α-BaZn2As2 (Pnma), (101) surface; r2SCAN+rVV10 (remark: may be polar); surface energy 0.88 J/m²
Zr2Ag (I4/mmm); r2SCAN+rVV10; volume 21.1 Å³ per atom; vs experimental value: volume 21.08 Å³/atom (diffraction)
Nb3BiGd12O28 (C2/m, monoclinic); HSE; theoretical band-gap energy (incl. SOC) 3.33 eV
ZnCu2SiTe3S (Cm, monoclinic); HSE; theoretical direct gap E_g^dir 1.31 eV; density 5.38 g/cm3; signed distance to the hull of all other phases (positive above) 34 meV atom⁻¹
LuSb15Br48 (Cm); HSE06+D3; theoretical band-gap energy (incl. SOC) 3.43 eV; density 4.83 g/cm3; signed distance to the hull of all other phases (positive above) 23 meV atom⁻¹
oxyapatite Sr10O25P6(0001) surface; r²SCAN (remark: may be polar); surface energy 0.71 J/m²
Au2La4O (Cmce, orthorhombic); r²SCAN; density 8.41 g/cm3; signed distance to the hull of all other phases (positive above) 38 meV atom⁻¹; crystal binding energy relative to isolated atoms 5.00 eV/atom; D(E_F) 0.86 per eV per atom
Tl2Pd3P (Cmcm, orthorhombic); r²SCAN; volume 18.8 Å³ per atom
BaGaSi (P-6m2); r²SCAN; volume 26.7 Å³ per atom
AgNa2Sb(100) surface (Cmcm, orthorhombic); band alignment in G0W0 (on r2SCAN's bands) (remark: about 0.6 eV less on a face of like energy); electron injection barrier from InP at the most stable face (G0W0) 2.36 eV
Hf4CN2 (C2/m), neutral N vacancy, N-rich; r²SCAN; energy of formation 3.83 eV
OsMg2Y2 (I4/mmm, tetragonal); r2SCAN+rVV10; volume 23.7 Å³ per atom
Bi3Pd2Se (P-3m1, trigonal); r2SCAN+rVV10; density 10.23 g/cm3; signed distance to the hull of all other phases (positive above) 99 meV atom⁻¹; crystal binding energy relative to isolated atoms 3.44 eV/atom; D(E_F) 0.41 per eV per atom
MnKP3O9 (P-6c2, hexagonal); r2SCAN+U; largest local moment 4.31 μB; magnetic polarization J 0.00 T; lowest energy among non-FM spin configurations, referenced to FM -2 meV per magnetic atom
ordered Mg0.5Zn0.5 (Pmma, orthorhombic); r²SCAN; density 4.32 g/cm3; signed distance to the hull of all other phases (positive above) 43 meV atom⁻¹; crystal binding energy relative to isolated atoms 1.67 eV/atom; D(E_F) 0.27 per eV per atom
Zn16Si16Sb31P(31-1) surface (C2, monoclinic); r²SCAN (remark: may be polar); surface energy 0.70 J/m²
ordered KTe0.5S1.5 (P-3, trigonal); HSE; theoretical direct gap E_g^dir 3.62 eV
pyrochlore Ru2In2O7(110) surface; r²SCAN; E_vac − E_VBM 4.87 eV
Co2FeSi2 (Pmma, orthorhombic); r²SCAN; volume 11.6 Å³ per atom
Al4V2Hf (I4/mmm, tetragonal); r²SCAN; ΔE_f -0.42 eV/atom
Zr8ON2(100) surface (C2/m, monoclinic); r2SCAN+rVV10; surface energy 2.10 J/m²
Hf3YN4 (Pm-3m, cubic); r2SCAN+rVV10; ΔE_f -1.94 eV/atom
SnGa4Sb2Se (I-42m, tetragonal); r2SCAN+rVV10; density 5.43 g/cm3; signed distance to the hull of all other phases (positive above) 46 meV atom⁻¹; crystal binding energy relative to isolated atoms 3.20 eV/atom
SnHf2N MAX phase(10-13) surface; GGA-PBEsol; E_vac − E_F 3.99 eV
ScCuBa2O4 (P4/mmm, tetragonal); r2SCAN, harmonic; lowest Γ-point optical phonon frequency (r2SCAN, negative if imaginary) 79 cm⁻¹; highest optical phonon frequency at the Gamma point calculated with r2SCAN without LO/TO splitting 683 cm⁻¹; lowest r2SCAN phonon frequency at zone-boundary points q = G/2 (negative if imaginary) 26 cm⁻¹; most negative vibrational frequency with the r2SCAN meta-GGA (0 if all frequencies are real) 0 cm⁻¹; maximum phonon wavenumber at the r2SCAN level 745 cm⁻¹; centre of gravity of the r²SCAN vibrational density of states 263 cm⁻¹
MoHg11Mg4Se16 (Fmm2, orthorhombic); r2SCAN+rVV10; net spin moment 0.00 Bohr magnetons per atom
Mo2LaKO8 (C2/m, monoclinic); r2SCAN+rVV10; ΔE_f -2.66 eV/atom
MnAu12Zn3 (P-6m2); r²SCAN; mean energy for a set of vacant lattice sites 0.29 eV
Ga3CuP2Se2 (P-4m2, tetragonal); HSE; theoretical E_g 1.57 eV
Fe4Nd2Ba2O11 (Cmmm, orthorhombic); HSE; ΔE_f -2.50 eV/atom
ScMgCsTe3 (Cmcm, orthorhombic); HSE; theoretical E_g 2.02 eV
GaLaTe2 (Pmc21, orthorhombic); r²SCAN; ΔE_f -1.23 eV/atom